| formula | symmetry | case | functional | remark | result | observed |
|---|---|---|---|---|---|---|
| rhombohedral Sn2HfSiO6 | #146 | - | LDA | - | calculated Eg^dir 3.033 eV | - |
| monoclinic GaAl2P2Sb | #8 | - | r2SCAN+SOC | - | calculated Eg^dir 1.126 eV | - |
| monoclinic Al4PAsSb2 (010) surface | #8 | thickness t = 4.1 Å | PBEsol | - | calculated Eg^dir 1.773 eV | - |
| monoclinic Bi3SbGa2Te9 | #8 | - | HSE03 | - | calculated Eg^dir 0.715 eV; orientationally averaged effective hole mass (harmonic average) 0.372 m_e | - |
| BaRh2Zn | R3m | (11-20) surface, 4.4 Å film | HISS+SOC | doubtful | calculated Eg^dir 0.564 eV | - |
| monoclinic CaWO4 (calcium tungstate) | #13 | (010) facet, thickness t = 5.8 Å | HSE12+SOC | - | calculated Eg^dir 6.542 eV | - |
| monoclinic TlNbOF4 | #5 | - | HSE06 | - | calculated Eg^dir 5.339 eV | - |
| trigonal Mg2Cd2S3Te | #156 | - | sX-LDA | - | calculated Eg^dir 0.596 eV | - |
| monoclinic PbSnO3 (lead metastannate) | #12 | (110) facet, thickness t = 12.7 Å | vdW-DF2 | - | calculated Eg^dir 2.014 eV | bulk PbSnO3 (Fd-3m): band gap 2.8 eV (powder, UV-vis diffuse reflectance) |
| tetragonal YScN2 (110) surface | #141 | thickness t = 13.3 Å | HSEsol | - | calculated Eg^dir 1.623 eV | - |
| CaO3 | - | (010)-oriented slab, ca. 9 Å thick, outermost oxygen exchanged for sulfur | HSE06 | - | calculated Eg^dir 3.923 eV | - |
| ilmenite zinc metastannate | - | - | HSE06@PBE | - | calculated Eg^dir 3.408 eV | band gap 3.7 eV (powder, optical absorption) |